{"compound": "europium silver arsenide EuAgAs", "space_group": "P6_3/mmc", "expt.": "volume 23.86 Å³/atom (diffraction)", "method": "DFT-PBE", "atomic volume [Å^3/atom]": 23.9}
{"compound": "LiPd2F6", "space_group": "C2/c", "method": "DFT (r2SCAN)", "atomic volume [Å^3/atom]": 12.0}
{"compound": "NiRhF7", "space_group": "C2221", "method": "r2SCAN+U", "atomic volume [Å^3/atom]": 12.2}
{"compound": "RbYS4", "space_group": "P4/nbm", "method": "r2SCAN+rVV10", "atomic volume [Å^3/atom]": 23.9}
{"compound": "RbAgHgTe2", "space_group": "I-4m2", "method": "r2SCAN+rVV10", "atomic volume [Å^3/atom]": 31.6}
{"compound": "lanthanum uranium oxide La2U2O9", "space_group": "P-3m1", "method": "r2SCAN+U", "atomic volume [Å^3/atom]": 15.2}
{"compound": "Na2SnGe", "space_group": "P1", "method": "DFT (r2SCAN)", "atomic volume [Å^3/atom]": 26.1}
{"compound": "double perovskite Cs2NaScBr6", "method": "DFT (r2SCAN)", "atomic volume [Å^3/atom]": 34.2}
{"compound": "LuOF", "space_group": "R-3m", "method": "DFT (r2SCAN)", "atomic volume [Å^3/atom]": 12.5}
{"compound": "CsAtF", "space_group": "I4/mmm", "method": "r2SCAN+rVV10", "atomic volume [Å^3/atom]": 34.6}
{"compound": "lanthanum copper oxide LaCu2O4", "space_group": "I4_1/a", "method": "DFT-PBEsol", "atomic volume [Å^3/atom]": 11.8}
{"compound": "thallium gold gallium selenide Tl2AuGaSe4", "space_group": "I4/mcm", "method": "r2SCAN+rVV10", "atomic volume [Å^3/atom]": 26.3}
{"compound": "sodium manganese fluoride Na2MnF5", "space_group": "C2/c", "method": "r2SCAN+U", "atomic volume [Å^3/atom]": 13.3}
{"compound": "RhTe6Cl3", "space_group": "R-3c", "method": "r2SCAN+rVV10", "atomic volume [Å^3/atom]": 28.0}
{"compound": "calcium iron germanide CaFe2Ge2", "space_group": "C2/m", "method": "DFT-PBE", "atomic volume [Å^3/atom]": 16.9}
{"compound": "MgZnMn3Ti3O12", "space_group": "R3", "method": "DFT (r2SCAN)", "atomic volume [Å^3/atom]": 10.2}
{"compound": "lithium yttrium aluminum silicide Li5Y2Al3Si4", "space_group": "Immm", "method": "DFT-PBE", "atomic volume [Å^3/atom]": 17.8}
{"compound": "cerussite (lead carbonate)", "space_group": "Pnma", "expt.": "volume 13.54 Å³/atom (diffraction)", "method": "DFT (r2SCAN)", "atomic volume [Å^3/atom]": 13.5}
{"compound": "barium strontium silver antimonide BaSrAgSb", "space_group": "F-43m", "method": "r2SCAN+rVV10", "atomic volume [Å^3/atom]": 33.0}
{"compound": "lithium vanadium oxide Li2V7O9", "space_group": "P-1", "method": "DFT (r2SCAN)", "atomic volume [Å^3/atom]": 9.3}
{"compound": "Li4ScSbO6", "space_group": "C2", "method": "DFT (r2SCAN)", "atomic volume [Å^3/atom]": 9.7}
{"compound": "strontium silver germanide SrAg2Ge2", "space_group": "I4/mmm", "expt.": "volume 21.49 Å³/atom (diffraction)", "method": "DFT (r2SCAN)", "atomic volume [Å^3/atom]": 21.5}
{"compound": "lanthanum hafnium antimonide La3HfSb5", "space_group": "P6_3/mcm", "method": "r2SCAN+rVV10", "atomic volume [Å^3/atom]": 28.3}
{"compound": "SrAu", "space_group": "Cmcm", "system": "no spin", "expt.": "SrAu (P21/m): volume 29.10 Å³/atom (diffraction)", "method": "DFT-PBE", "atomic volume [Å^3/atom]": 30.2}